With SCAN, we obtain for Sr₂ZrTiO₆ [Pmm2] (under an applied pressure of 6 GPa) (remark: doubtful) an effective mass of electrons of 1.47 m0.
With LDA, we obtain for a two-dimensional (2D) nanosheet of Sb₂O₂ClBr (uniaxially strained in-plane by +4.8%, normal to a shortest lattice vector, remaining dimensions unchanged) an ionization potential of 7.12 eV.
Calculations on a sheet of GeTe with LDA yield a lowest Γ-point phonon frequency excluding acoustic modes (imaginary reported as negative) of 58.04 cm-1.
Calculations on Ti2SiGe [C2/m] (+2.4% biaxial strain in the (001) plane) with r2SCAN (remark: doubtful) yield an E_strained − E_unstrained of 9.310 meV/atom.
With HSE06@PBE, we obtain for PbAsO₃ [Fm-3m] a calculated band gap of 1.18 eV.
Calculations on ordered Sn₀.₅Si₀.₅C [I-42d] with PET-MAD-S 1.6 (machine-learned potential) yield a Voigt–Reuss–Hill shear modulus of 132.1 GPa, an E_Hill of 317.4 GPa, an elastic modulus C11 of 298.0 GPa, an elastic modulus C12 of 114.0 GPa, an elastic modulus C13 of 122.1 GPa and an elastic modulus C33 of 280.3 GPa.
Calculations on KCuCl3 [Pm-3m] with SevenNet-l3i5 (machine-learned potential) yield an average volume per atom of 22.8 Å³ per atom. Measurements on KCuCl3 (P21/c) find a volume of 24.06 Å³/atom (diffraction).
Calculations on InGa2AlSb4 [Pmm2] with PBEsol yield a formation energy per atom of -0.10 eV per atom.
With optB88-vdW, we obtain for ordered Cd₀.₅Zn₀.₅Te [P3m1] (remark: without LO-TO splitting) a highest phonon wavenumber at q = 0 (without LO–TO splitting) of 170 cm-1.
With HSE06, we obtain for LaTiNO2 [I212121] a calculated direct gap Eg,dir of 2.296 eV.
With r2SCAN, we obtain for NiAs-type NbS [P6₃/mmc] ((0001) in-plane biaxial strain of +3%) a strain along the (0001) plane normal of -2.196 %.
With PBE+D3(BJ), we obtain for Ag₂MnSiO₄ [P-3m1] ((0001) in-plane biaxial strain of +3%) an a of 2.845 Å, a c-axis length of 15.28 Å, a ρ_calc of 5.623 g/cm3, a ⟨dNN⟩ of 2.063 Å, a shortest Si–neighbor distance in the first coordination shell of 1.859 Å and a maximum distance from Si to its first-shell neighbors of 1.859 Å.
Calculations on GeSb2Te4 [R-3m] (-2.25% uniaxial strain along [1-100]) with MACE-MPA-0 (machine-learned potential) yield an average volume per atom of 30.3 Å³ per atom.
Calculations on a sheet of SnSe with PBE yield a mean 2D Young's modulus of 23.58 N/m.
Calculations on MnCoNi₆ [P4/mmm] (+2% axial strain in the [001] direction) with MACE-MPA-0 (machine-learned potential) yield an E_strained − E_unstrained of 2.689 meV/atom and an axial stress under uniaxial loading (tensile positive) of 3.969 GPa.
Calculations on ordered Ge₀.₅Si₀.₅O₂ [P-3m1] with PBE yield an a of 5.442 Å, a c-axis length of 8.998 Å, a ρ_calc of 2.370 g/cm3 and a ⟨dNN⟩ of 1.661 Å.
With GFN1-xTB (tight binding), we obtain for TaWMo₂Se₈ [Pmm2] an average volume per atom of 19.1 Å³ per atom.
Calculations on cubic perovskite PbTiO₃ with r2SCAN yield a hole effective mass mh* harmonically averaged over directions of 0.449 m0.
Calculations on Ta₂NbMoC₄ [R3m] with PBE yield a density of electronic states g(E) within roughly 0.2 eV on either side of the Fermi level of 0.396 states/eV per atom.
With PBE, we obtain for TiTaC2 [R3m] a density of electronic states g(E) within roughly 0.2 eV on either side of the Fermi level of 0.358 states/eV per atom and a Fermi-surface average of vF of 4.830 10⁵ m/s.
Calculations on Sc6HgAlC2 [P4/mmm] (-0.75% biaxial strain in the (001) plane) with PET-OMat-S (machine-learned potential) yield an E_strained − E_unstrained of 1.406 meV/atom and a mean biaxial stress (tension positive) of -1.643 GPa.
Calculations on alpha-Si3N4 [P31c] with r2SCAN yield a formation energy per atom of -1.28 eV per atom. Experiment gives it a formation enthalpy of -828.7 kJ/mol, or -1.227 eV/atom (powder, 298.15 K, fluorine combustion calorimetry).
With HSE06@PBE, we obtain for ordered W₀.₂₅Mo₀.₇₅Se₂ [Pmm2] ((010) in-plane biaxial strain of +1.5%) a calculated direct gap Eg,dir of 1.634 eV.
With LAK, we obtain for BaSrTi2O6 [P4/mmm] (-2.4% uniaxial strain along [110]) an average volume per atom of 12.5 Å³ per atom.